DFT results

- ordered HgS0.5Se0.5 (P63mc): PBEsol volume 27.1 Å³ per atom
- Mg2ZnCd2S2Te3 (Cm): r2SCAN volume 28.7 Å³ per atom
- NiCoFe3 (Cmcm): HSE06 (remark: doubtful: it relaxed to a cell whose proportions differ from the given one's by over 8%) volume 12.0 Å³ per atom
- CsPbBr3 (I4/mcm): HISS volume 40.5 Å³ per atom; vs measured: CsPbBr3 (Pnma): volume 39.83 Å³/atom (diffraction)
- Li2TeI6 (P-31m): r²SCAN+D3(BJ) volume 35.2 Å³ per atom
- Ag2Hf (P4/nmm), under 5 GPa pressure: HSE06 volume 18.5 Å³ per atom
- AgIrCaBaN (Imma), (001) biaxial strain, ε = +1%: PBEsol volume 21.8 Å³ per atom
- Nb2CN (Imm2): PBEsol volume 11.0 Å³ per atom
- NbHfCo4Si4 (Cmmm), ε_[100] = +2.4%, uniaxial: HSE06 volume 12.8 Å³ per atom
- ottemannite (tin sesquisulfide), ε_[010] = +1%, uniaxial: PBEsol volume 22.9 Å³ per atom; vs measured: unstrained Sn2S3 (Pnma): volume 23.28 Å³/atom (diffraction)
- Al3BN2P2 (Pm): PBEsol volume 13.1 Å³ per atom
- 2H-niobium diselenide (P63/mmc): optB88-vdW volume 22.8 Å³ per atom; vs measured: volume 21.44 Å³/atom (diffraction)
- PdScSi (P63/mmc): PBEsol volume 16.0 Å³ per atom
- Nb3V3Ir2 (R32): PBEsol volume 15.0 Å³ per atom
- chalcopyrite In0.5Ga0.5Sb: r2SCAN volume 31.9 Å³ per atom
- AlSr2AsO6 (Fm-3m): LDA volume 10.6 Å³ per atom
- GaIr3YGd (R3m), under 12 GPa pressure: PET-OMat-S (machine-learned potential) volume 17.1 Å³ per atom
- La3Y3In2GaGe3 (C2): PBEsol volume 26.0 Å³ per atom
- Al2FeSi (P63/mmc): rMS-RPBEl volume 13.4 Å³ per atom
- Al2Mg2O5 (Ima2): r2SCAN volume 9.7 Å³ per atom
- Al4Ir5Ge (P4/mmm), ε_[110] = +2%, uniaxial: r2SCAN volume 13.7 Å³ per atom
- ilmenite-type zinc metatitanate (R-3), ε_[0001] = +0.75%, uniaxial: PBEsol volume 10.3 Å³ per atom
- germanium carbide (GeC) (P42/mnm): r2SCAN volume 12.5 Å³ per atom
- Sr2OTe (P4/nmm): PBEsol volume 26.3 Å³ per atom
- sodium dihydrogen phosphide (NaPH2) (Imm2): SOGGA volume 14.7 Å³ per atom
- D022 niobium trialuminide (I4/mmm): HSE06 volume 15.7 Å³ per atom
- ordered Si0.5Sn0.5 (Cm): GFN1-xTB (tight binding) volume 26.8 Å³ per atom
- Rh6La2BC (Fm-3m): HISS volume 15.0 Å³ per atom
- InNiMg (I4mm): SevenNet-l3i5 (machine-learned potential) volume 16.8 Å³ per atom
- ZrSn2S4Se2 (Cm): rVV10 volume 24.9 Å³ per atom
- AlNiSc2 (P4/mmm): AM05 volume 17.1 Å³ per atom
- ordered Sr0.5Ca0.5N2 (C2), ε_[010] = -1%, uniaxial: HSE06 volume 14.1 Å³ per atom